Calculations on ScGa2CrO6 (R3) with PET-OMat-S (machine-learned potential) yield an average volume per atom of 10.6 Å³ per atom.
Calculations on SrZnSi (P-6m2) with PBEsol+D3(BJ) yield an average volume per atom of 22.4 Å³ per atom.
With MACE-MPA-0+D3(BJ) (machine-learned potential), we obtain for tausonite (strontium titanium oxide) an average volume per atom of 12.0 Å³ per atom. In experiments on SrTiO3 (Pm-3m), the volume is 11.85 Å³/atom (diffraction).
With DFT (r2SCAN), we obtain for ZnInPS (Cm) an average volume per atom of 22.9 Å³ per atom.
Calculations on cubic ordered NaBr₀.₇₅Cl₀.₂₅ (Pm3̄m, No. 221) with DFT (PBEsol) yield an average volume per atom of 25.2 Å³ per atom.
Calculations on orthorhombic Hf₆Ti₆AlIn₃ (Fmm2, No. 42) with PET-OMAD-S (machine-learned potential) yield an average volume per atom of 19.1 Å³ per atom.
With DFT (PBEsol), we obtain for orthorhombic NbCo (Pnma, No. 62) an average volume per atom of 13.9 Å³ per atom.
With DFT (r2SCAN), we obtain for monoclinic La₂FeRhSi₄ (Pm, No. 6) an average volume per atom of 18.5 Å³ per atom.
With DFT (r2SCAN), we obtain for Ti2CoGa (P4/mmm) an average volume per atom of 14.2 Å³ per atom.
With hybrid DFT (HSE06), we obtain for monoclinic Sc₆N₅ (C2/m, No. 12) an average volume per atom of 12.5 Å³ per atom.
With DFT (PBEsol), we obtain for CuCo6Pd (Amm2) an average volume per atom of 11.1 Å³ per atom.
Calculations on Ca2TaNb3Ru6 (I4mm) with DFT (PBEsol) yield an average volume per atom of 16.8 Å³ per atom.
With PET-OMat-S (machine-learned potential), we obtain for triclinic Rh₂CoNi₅Ag₄ (P1, No. 1) an average volume per atom of 13.7 Å³ per atom.
Calculations on tetragonal Fe₄Co₄Ni₅ (I4/m, No. 87) with MEAM (force field) yield an average volume per atom of 11.3 Å³ per atom.
With MACE-MPA-0 (machine-learned potential), we obtain for monoclinic Zr₄Pd₃PtGe₄ (Pm, No. 6) an average volume per atom of 17.4 Å³ per atom.
With hybrid DFT (HSE06), we obtain for monoclinic Ba₄GeBr₄ (C2/m, No. 12) an average volume per atom of 44.5 Å³ per atom.